Calculations on cubic Rb$_2$GeF$_6$ with SevenNet-0 (machine-learned potential) yield a volume of 18.6 Å³ per atom. In experiments on Rb2GeF6 (P63mc), the volume is 16.35 Å³/atom (diffraction).
With CHGNet 0.3.0 (machine-learned potential), we obtain for SiGe (space group Imm2) a volume of 23.2 Å³ per atom.
Calculations on LaMnSi$_2$ (space group Cmcm) with SevenNet-l3i5 (machine-learned potential) yield a volume of 18.6 Å³ per atom. As measured, LaMnSi2 (Cmcm) has a volume of 18.86 Å³/atom (293 K, diffraction).
Calculations on orthorhombic SrSnO$_3$ (space group Pnma) with PET-OMAD-S+D3(BJ) (machine-learned potential) yield a volume of 13.0 Å³ per atom. Experimentally, SrSnO3 (Pnma) has a volume of 13.07 Å³/atom (diffraction).
With PBEsol, we obtain for Ba$_3$Sn$_2$RuO$_9$ (space group P-3m1) a volume of 13.7 Å³ per atom.
Calculations on Hf$_2$TiN$_3$ (space group P-3m1) with PBE yield a volume of 11.0 Å³ per atom.
With PBEsol+U, we obtain for cubic BaTiO$_3$ (space group Pm-3m) a volume of 12.8 Å³ per atom. Measurements on it find a volume of 12.86 Å³/atom (diffraction).
Calculations on NbSnS$_4$ (space group P2/m) with PBE+D3(BJ) yield a volume of 21.1 Å³ per atom.
Calculations on chalcopyrite ZnGeAs$_2$ (space group I-42d) with PBE yield a volume of 23.7 Å³ per atom. In experiments on it, the volume is 22.40 Å³/atom (diffraction).
With LDA, we obtain for W$_3$Ge$_2$Si$_4$ (space group C2/m) a volume of 13.7 Å³ per atom.
With vdW-DF, we obtain for WMoO6 (space group Pm) a volume of 14.0 Å³ per atom.
Calculations on Na$_2$S$_3$ (space group Cmc2$_1$) with LDA yield a volume of 19.6 Å³ per atom.